Computed values

According to r²SCAN+SOC, ordered Mg4Ag3Al0.5In0.5 (space group I4/mmm, tetragonal) (remark: doubtful: it includes the strain energy of another functional's geometry) has an energy of formation of -0.16 eV/atom.
At the DFT (r2SCAN) level, full-Heusler Co2MnGe shows an energy of formation of -0.31 eV/atom. In experiments on Co2MnGe (Fm-3m), the formation enthalpy is -127 kJ/mol, or -0.328 eV per atom (give or take 0.031, at 298 K, by direct synthesis calorimetry).
At the DFT (PBEsol) level, La2AlLuO6 (space group Pm) shows an energy of formation of -3.36 eV/atom.
At the MACE-MPA-0 (machine-learned potential) level, SnCd4S4Te (space group R3m, rhombohedral) shows an energy of formation of -0.43 eV/atom.
According to N12, Co2Ru3Si5 (space group R-3m, rhombohedral) (remark: doubtful: it includes the strain energy of another functional's geometry) has an energy of formation of -0.68 eV/atom.
At the DFT (PBEsol) level, orthorhombic Cu2GeSe3 shows an energy of formation of -0.23 eV/atom. When it is measured, the formation enthalpy is -173.9 kJ/mol (298 K, EMF).
According to DFT (PBEsol), ordered In0.75Ga0.25Te0.75Se0.25 (space group Cm, monoclinic) has an energy of formation of -0.30 eV/atom.
According to rev-vdW-DF2, CI5NS2 (space group P-1, triclinic) has an energy of formation of -0.03 eV/atom.
According to DFT (PBEsol), Cs2InBr5 (space group P4/mmm) has an energy of formation of -1.50 eV/atom.
At the HSE06+D3(BJ) level, C10H10F6IN2P (space group C2/m, monoclinic) shows an energy of formation of -0.70 eV/atom.
According to MACE-MPA-0 (machine-learned potential), ordered TiFeIrAl0.5Ga0.5 (space group P-4m2, tetragonal) has an energy of formation of -0.66 eV/atom.
At the r²SCAN+D3(BJ) level, ordered SnSSe0.25Te0.75 (space group P3m1, trigonal) shows an energy of formation of -0.32 eV/atom.
At the optB88-vdW level, Ca2Pt2Pd2P3 (space group I-4m2) (remark: doubtful: it includes the strain energy of another functional's geometry) shows an energy of formation of -0.98 eV/atom.
According to DFT (PBEsol), Au9PdAg2 (space group C2/m, monoclinic) has an energy of formation of -0.06 eV/atom.
According to DFT (PBEsol), Fe5Si7 (space group I4mm, tetragonal) has an energy of formation of -0.41 eV/atom.
According to optB86b-vdW, Ti2Hf2N (space group Cmmm, orthorhombic) (remark: doubtful: it includes the strain energy of another functional's geometry) has an energy of formation of -0.81 eV/atom.
According to SCAN, CaIn2 (space group R-3m) (remark: doubtful: it includes the strain energy of another functional's geometry) has an energy of formation of -0.34 eV/atom.
At the DFT (r2SCAN) level, Ga4InAg2 (space group C2/m, monoclinic) (remark: doubtful: it includes the strain energy of another functional's geometry) shows an energy of formation of 0.10 eV/atom.
At the DFT (PBEsol) level, ordered Ca2AlGeAs0.5P0.5 (space group Pm, monoclinic) shows an energy of formation of -0.77 eV/atom.
At the DFT (LDA) level, Ti2ScCaBa2O9 (space group P-3m1, trigonal) shows an energy of formation of -3.38 eV/atom.
According to DFT (r2SCAN), SnCa2I6 (space group R-3m, rhombohedral) (remark: doubtful: it includes the strain energy of another functional's geometry) has an energy of formation of -1.57 eV/atom.
At the DFT (r2SCAN) level, Ir6WNb (space group P-6m2, hexagonal) shows an energy of formation of -0.53 eV/atom.
At the DFT (PBEsol) level, Al4NiCuRu2 (space group P4mm, tetragonal) shows an energy of formation of -0.57 eV/atom.
At the hybrid DFT (HSE06) level, Pt2HfSe5Te (space group Cm, monoclinic) (remark: doubtful: it includes the strain energy of another functional's geometry) shows an energy of formation of -0.75 eV/atom.